Simulation summary

PET-OMAD-S (machine-learned potential) predicts that tetragonal SnGeO4 (I41/a, no. 88) has a cell volume per atom of 10.4 Å3/atom. SCAN predicts that B1 lead selenide has a cell volume per atom of 29.1 Å3/atom. In experiments on it, the volume is 28.67 Å³/atom (298 K, diffraction). LDA gives tetragonal MgHgS2 (P-4m2, no. 115) (-2% (001) biaxial strain) a cell volume per atom of 22.9 Å3/atom. revTPSS predicts that cubic calcium hydride (CaH2) (Fm-3m, no. 225) has a cell volume per atom of 13.3 Å3/atom. When CaH2 (Pnma) is measured, the volume is 12.23 Å³/atom (293 K, diffraction).